DFT results

* hexagonal ordered Ta0.5Nb0.5C (P-6), biaxially strained by -1.5% in the (0001) plane: DFT-LDA length of lattice vector a 5.151 angstrom, cell length c 6.037 angstrom, density ρ 10.70 g/cm3, ⟨dNN⟩ 2.140 angstrom, minimum first-shell coordination distance d_min of Nb 2.164 angstrom, longest Nb bond length in the first coordination shell 2.168 angstrom
* cubic Sn3Sb4 (I-43d), pressure: 20 GPa: GGA-PBEsol length of lattice vector a 8.516 angstrom, density ρ 9.067 g/cm3, ⟨dNN⟩ 2.870 angstrom, average distance from the Sb site to its 3 nearest neighbors 2.870 angstrom
* SnSeTe, sheet: GGA-PBEsol length of lattice vector a 3.907 angstrom, ⟨dNN⟩ 2.795 angstrom, z_max − z_min of the atomic positions 3.388 angstrom, minimum first-shell coordination distance d_min of Sn 2.738 angstrom, longest Sn bond length in the first coordination shell 2.908 angstrom
* tetragonal ordered InAs0.5P0.5 (P-4m2), biaxially strained by -2.4% in the (001) plane: GGA-PBEsol length of lattice vector a 4.128 angstrom, cell length c 6.135 angstrom, density ρ 5.329 g/cm3, ⟨dNN⟩ 2.557 angstrom, minimum first-shell coordination distance d_min of In 2.542 angstrom, longest In bond length in the first coordination shell 2.601 angstrom
* Nb3Si (I-4), -0.75% biaxial strain in the (001) plane: GGA-PBE length of lattice vector a 10.23 angstrom, cell length c 5.185 angstrom, density ρ 7.513 g/cm3, ⟨dNN⟩ 2.591 angstrom, minimum first-shell coordination distance d_min of Si 2.581 angstrom, longest Si bond length in the first coordination shell 2.903 angstrom; vs expt.: unstrained Nb3Si (Ni3P type): density = 7.3 g/cm³
* antiperovskite Co4N, ferromagnetic order: GGA-PBEsol length of lattice vector a 3.669 angstrom, density ρ 8.394 g/cm3, ⟨dNN⟩ 1.987 angstrom; vs expt.: Co4N (Pm-3m): a = 3.738 Å
* TaVN2 (P-6), +0.75% uniaxial strain along [1-100]: r²SCAN length of lattice vector a 5.093 angstrom, cell length c 5.559 angstrom, density ρ 10.42 g/cm3, ⟨dNN⟩ 2.038 angstrom, minimum first-shell coordination distance d_min of Ta 2.013 angstrom, longest Ta bond length in the first coordination shell 2.123 angstrom
* SrAl4 (I4/mmm): GGA-PBE length of lattice vector a 4.456 angstrom, cell length c 11.26 angstrom, density ρ 2.904 g/cm3, ⟨dNN⟩ 2.805 angstrom, minimum first-shell coordination distance d_min of Al 2.617 angstrom, longest Al bond length in the first coordination shell 2.690 angstrom; vs expt.: a = 4.46 Å (BaAl4 type (D1_3), X-ray diffraction), density = 2.948 g/cm³ (X-ray density)
* cubic LiMn2Te4 (Fd-3m), spin polarization neglected: GGA-PBE length of lattice vector a 11.04 angstrom, density ρ 6.192 g/cm3, ⟨dNN⟩ 2.624 angstrom
* orthorhombic ordered In0.25Ga0.75As (Amm2), biaxially strained by +4.5% in the (001) plane: r²SCAN length of lattice vector a 4.271 angstrom, unit-cell parameter b 8.545 angstrom, cell length c 11.08 angstrom, density ρ 5.121 g/cm3, ⟨dNN⟩ 2.516 angstrom, minimum first-shell coordination distance d_min of As 2.485 angstrom
* orthorhombic ordered Ta0.75Nb0.25C (Cmmm): r²SCAN length of lattice vector a 6.325 angstrom, unit-cell parameter b 8.931 angstrom, cell length c 3.165 angstrom, density ρ 12.70 g/cm3, ⟨dNN⟩ 2.228 angstrom
* fcc Ni: GGA-PBE length of lattice vector a 3.518 angstrom, density ρ 8.956 g/cm3, ⟨dNN⟩ 2.487 angstrom, shortest Ni nearest-neighbor distance 2.487 angstrom; vs expt.: a = 3.52 Å, density = 8.9 g/cm³ (cubic, 293 K)
* Hf2SnSiO8 (I-4m2): GGA-PBE length of lattice vector a 6.747 angstrom, cell length c 6.417 angstrom, density ρ 7.183 g/cm3, ⟨dNN⟩ 1.852 angstrom, minimum first-shell coordination distance d_min of Hf 2.067 angstrom, longest Hf bond length in the first coordination shell 2.225 angstrom
* monoclinic ordered Ga0.5Al0.5Sb (Pm), uniaxial strain ε = +0.8% along [010]: GGA-PBEsol length of lattice vector a 7.487 angstrom, unit-cell parameter b 4.391 angstrom, cell length c 10.61 angstrom, density ρ 4.861 g/cm3, ⟨dNN⟩ 2.654 angstrom, minimum first-shell coordination distance d_min of Ga 2.644 angstrom
* cubic MnFeCr4S8 (F-43m): GGA-PBEsol (remark: not the ground state) length of lattice vector a 9.889 angstrom, density ρ 3.951 g/cm3, ⟨dNN⟩ 2.322 angstrom, minimum first-shell coordination distance d_min of Mn 2.317 angstrom, longest Mn bond length in the first coordination shell 2.317 angstrom
* CdI2-type HfSe2, biaxially strained by -0.8% in the (0001) plane: PBE+D3(BJ) length of lattice vector a 3.686 angstrom, cell length c 6.096 angstrom, density ρ 7.790 g/cm3, ⟨dNN⟩ 2.660 angstrom, minimum first-shell coordination distance d_min of Hf 2.660 angstrom, longest Hf bond length in the first coordination shell 2.660 angstrom; vs expt.: unstrained HfSe2 (P-3m1): a = 3.75, c = 6.16 Å (X-ray diffraction), density = 7.46 g/cm³